compound, symmetry, case, method, remark, highest-frequency Γ mode without LO–TO splitting [cm⁻¹], measured
tetragonal strontium hafnate, I4/mcm, -, DFT (PBEsol), without LO-TO splitting, 817, -
PbHf2Sr3O9, P-3m1, -, DFT (PBEsol), without LO-TO splitting, 835, -
Rb3ClBr2, P-3m1, at 0.5 GPa, DFT (r2SCAN), without LO-TO splitting, 142, -
RuZrLiP, F-43m, -, SevenNet-0+D3(BJ) (machine-learned potential), without LO-TO splitting, 391, -
ZnK4Sb2, R-3m, -2% biaxial strain in the (10-10) plane, DFT (r2SCAN), without LO-TO splitting, 294, -
InCd2AgS4, I-42m, "-4.5% biaxial strain in the (001) plane, other dimensions held", PET-OMat-S (machine-learned potential), without LO-TO splitting, 333, -
SnCaTe2, P4/mmm, -, PET-MAD-S 1.6 (machine-learned potential), without LO-TO splitting, 164, -
In2Hg2Sr, I4/mmm, -, hybrid DFT (HSE06), without LO-TO splitting, 123, -
YAlO2S, P4mm, on the lattice of BiAlO2S, MACE-MPA-0 (machine-learned potential), without LO-TO splitting, 545, -
platinum diselenide (PtSe2), R-3m, at 2 GPa, rVV10, without LO-TO splitting, 213, -
Ti3NbC2N2, Cmmm, -, DFT (PBEsol), without LO-TO splitting, 725, -
MgSc2SnN4, I-42m, -, DFT (PBEsol), without LO-TO splitting, 628, -
In2Sc2YN5, Cm, +3% biaxial strain in the (001) plane, DFT (PBEsol), without LO-TO splitting, 598, -
Cd4ZnTe5, R3m, -, DFT (r2SCAN), without LO-TO splitting, 182, -
BiCa4Te2Br, I4/mmm, at 2 GPa, SOGGA11, without LO-TO splitting, 193, -
Zr3MgN, Pmmm, at 12 GPa, DFT (r2SCAN), without LO-TO splitting, 617, -
Be2SSe, P-4m2, -, DFT (PBEsol), without LO-TO splitting, 634, -
Hg3ZnS3Te, R3m, -, hybrid DFT (HSE06), without LO-TO splitting, 274, -
SnNi5, R32, -, hybrid DFT (HSE06), without LO-TO splitting, 268, -
SnGa2SiSe2, R3m, -, r²SCAN+rVV10, without LO-TO splitting, 403, -
magnesium orthosilicate (Mg2SiO4), P-3m1, +1.2% uniaxial strain along [1-100], DFT (r2SCAN), without LO-TO splitting, 982, "unstrained Mg2SiO4 (spinel, Fd-3m): highest zone-centre phonon = 837 cm⁻¹ (powder, micro-Raman)"
ZrAl2, P6/mmm, "-4.5% uniaxial strain along [1-100], other dimensions held", PET-MAD-S 1.6 (machine-learned potential), without LO-TO splitting, 460, -
LaSr2NaSe4, P2/m, -1.5% biaxial strain in the (001) plane, DFT (r2SCAN), without LO-TO splitting, 184, -
Sr3Sc2O6, I4/mmm, -2.4% biaxial strain in the (001) plane, DFT (PBEsol), without LO-TO splitting, 657, -
CoBaF6, R-3m, -, DFT (r2SCAN), without LO-TO splitting, 569, -
Mg4Si3GeN8, P1, +2.4% uniaxial strain along [010], DFT (r2SCAN), without LO-TO splitting, 934, -
GaIrV6, Pm-3, -, PET-OMat-S (machine-learned potential), without LO-TO splitting, 315, -
L12 InMg3, Pm-3m, -, PET-OMat-S (machine-learned potential), without LO-TO splitting, 226, -
In2Al2PAsSb2, Fmm2, +2% uniaxial strain along [100], DFT (r2SCAN), without LO-TO splitting, 347, -
LuY2Mg3, P4/mmm, -, MACE-MPA-0 (machine-learned potential), without LO-TO splitting, 205, -
In2Ga3N5, I-4m2, -, DFT (r2SCAN), without LO-TO splitting, 673, -
GaAgW, P4/nmm, -, PET-MAD-S 1.6 (machine-learned potential), without LO-TO splitting, 201, -